Calculated properties

Q: What does SCAN give for Si₃CSn₂ (Imm2, No. 44) (+1.5% (100) biaxial strain, out-of-plane dimension fixed)?
A: The D(E) averaged from about 0.2 eV below to about 0.2 eV above EF is 0.141 states/eV per atom.

Task: estimate the TM result for Cu3Au-type NbIr₃ (at 2 gigapascals).
Answer: D(E) averaged from about 0.2 eV below to about 0.2 eV above EF 0.362 states/eV per atom and mean Fermi velocity ⟨vF⟩ 6.247 10⁵ m/s

Task: estimate the LAK result for Hf₃Fe₂Ni (P4/mmm, No. 123) (+3% uniaxial strain parallel to [100]).
Answer: D(E) averaged from about 0.2 eV below to about 0.2 eV above EF 0.789 states/eV per atom

Q: What does rVV10 give for 1T-titanium diselenide (uniaxial [11̄00] strain of +2.4%, laterally clamped)?
A: The D(E) averaged from about 0.2 eV below to about 0.2 eV above EF is 0.338 states/eV per atom, the mean Fermi velocity ⟨vF⟩ is 2.999 10⁵ m/s, the strain energy is 4.324 meV per atom and the σ (uniaxial, tension positive) is 2.512 GPa.

Task: estimate the PBEsol result for Nb₅Mo₃ (P4/mmm, No. 123) (at 4.5 gigapascals).
Answer: D(E) averaged from about 0.2 eV below to about 0.2 eV above EF 0.697 states/eV per atom

Task: estimate the HSE06 result for Pt6SiGe3 (C2/m) (-0.8% uniaxial strain along [100]).
Answer: D(E) averaged from about 0.2 eV below to about 0.2 eV above EF 0.296 states/eV per atom, strain energy 0.394 meV per atom and σ (uniaxial, tension positive) -1.079 GPa

Q: What does PBEsol give for Zr₂Se (P6₃/mmc, No. 194) (biaxial ε∥ = +1%, (112̄0) plane)?
A: The D(E) averaged from about 0.2 eV below to about 0.2 eV above EF is 0.549 states/eV per atom, the strain energy is 2.888 meV per atom and the average in-plane stress (tensile positive) is 2.119 GPa.

Q: What does MS2 give for CGeSi6 (Amm2)?
A: The D(E) averaged from about 0.2 eV below to about 0.2 eV above EF is 0.049 states/eV per atom.

Task: estimate the r2SCAN result for NiAg3 (Pm-3m) (remark: doubtful).
Answer: D(E) averaged from about 0.2 eV below to about 0.2 eV above EF 0.463 states/eV per atom and mean Fermi velocity ⟨vF⟩ 5.227 10⁵ m/s

Task: estimate the PBEsol+SOC result for Ni₅Pd (R32, No. 155).
Answer: D(E) averaged from about 0.2 eV below to about 0.2 eV above EF 1.937 states/eV per atom, largest atomic spin magnetic moment 0.682 μ_B and maximum magnitude of the site-projected orbital moment 0.056 μ_B

Q: What does AM05+U give for Ti₂CO (I4₁/amd, No. 141)?
A: The D(E) averaged from about 0.2 eV below to about 0.2 eV above EF is 0.372 states/eV per atom.

Task: estimate the PBEsol result for Cu₃Ni (Pm3̄m, No. 221) (constrained to the Cu₃Al lattice).
Answer: D(E) averaged from about 0.2 eV below to about 0.2 eV above EF 0.626 states/eV per atom, mean Fermi velocity ⟨vF⟩ 3.822 10⁵ m/s and largest atomic spin magnetic moment 0.000 μ_B

Q: What does HSE12 give for TiW₃CN₃ (P6̄m2, No. 187)?
A: The D(E) averaged from about 0.2 eV below to about 0.2 eV above EF is 0.173 states/eV per atom.

Task: estimate the r2SCAN+SOC result for B2 LuZn (Pm-3m).
Answer: D(E) averaged from about 0.2 eV below to about 0.2 eV above EF 0.635 states/eV per atom and mean Fermi velocity ⟨vF⟩ 5.218 10⁵ m/s

Q: What does rev-vdW-DF2 give for Fe₇Al₂ (P3̄m1, No. 164) (at 3 gigapascals)?
A: The D(E) averaged from about 0.2 eV below to about 0.2 eV above EF is 0.866 states/eV per atom, the spin polarization near the Fermi level is -20.36 % and the largest atomic spin magnetic moment is 2.324 μ_B.

Task: estimate the HSE06 result for MgPd2 (Fd-3m) (remark: doubtful).
Answer: D(E) averaged from about 0.2 eV below to about 0.2 eV above EF 0.500 states/eV per atom

Task: estimate the HSE06 result for PtAu₃ (P4/mmm, No. 123).
Answer: D(E) averaged from about 0.2 eV below to about 0.2 eV above EF 0.311 states/eV per atom and mean Fermi velocity ⟨vF⟩ 9.985 10⁵ m/s

Task: estimate the PBEsol result for vanadium aluminum carbide (R3̄m, No. 166).
Answer: D(E) averaged from about 0.2 eV below to about 0.2 eV above EF 0.812 states/eV per atom, mean Fermi velocity ⟨vF⟩ 2.502 10⁵ m/s, Voigt–Reuss–Hill shear modulus 75.51 GPa, Young's modulus (Voigt–Reuss–Hill average) 197.9 GPa, stiffness matrix element C11 342.7 GPa and stiffness matrix element C12 84.11 GPa
As measured, V2AlC (P63/mmc) has a shear modulus of 116 GPa (polycrystal, ultrasonic speeds of sound) and a Young's modulus of 235 GPa.

Task: estimate the LDA result for W₂Ru₂CN (Pm, No. 6).
Answer: D(E) averaged from about 0.2 eV below to about 0.2 eV above EF 0.480 states/eV per atom

Task: estimate the HSE06 result for YTaN2 (P63/mmc).
Answer: D(E) averaged from about 0.2 eV below to about 0.2 eV above EF 0.015 states/eV per atom, Voigt–Reuss–Hill shear modulus 184.8 GPa, Young's modulus (Voigt–Reuss–Hill average) 450.8 GPa, stiffness matrix element C11 502.2 GPa, stiffness matrix element C12 147.6 GPa and stiffness matrix element C13 139.8 GPa

Task: estimate the PBEsol result for Pt₅Ge (C2/m, No. 12).
Answer: D(E) averaged from about 0.2 eV below to about 0.2 eV above EF 0.894 states/eV per atom, Voigt–Reuss–Hill shear modulus 46.68 GPa, Young's modulus (Voigt–Reuss–Hill average) 131.7 GPa, Poisson's ratio from the Hill-averaged bulk and shear moduli 0.411, aggregate compressional wave velocity VP 4.008 km s⁻¹ and polycrystalline transverse sound velocity 1.557 km s⁻¹

Task: estimate the LDA result for ReNi₅ (Cmmm, No. 65).
Answer: D(E) averaged from about 0.2 eV below to about 0.2 eV above EF 0.990 states/eV per atom

Q: What does r2SCAN+SOC give for Pt₂AgAu (P2/m, No. 10)?
A: The D(E) averaged from about 0.2 eV below to about 0.2 eV above EF is 0.466 states/eV per atom and the mean Fermi velocity ⟨vF⟩ is 6.119 10⁵ m/s.

Task: estimate the rev-vdW-DF2 result for rock-salt NbC (Fm-3m) (+3.6% shear strain between [110] and [001]).
Answer: D(E) averaged from about 0.2 eV below to about 0.2 eV above EF 0.372 states/eV per atom, mean Fermi velocity ⟨vF⟩ 7.883 10⁵ m/s, strain energy 7.372 meV per atom and τ_shear 5.926 GPa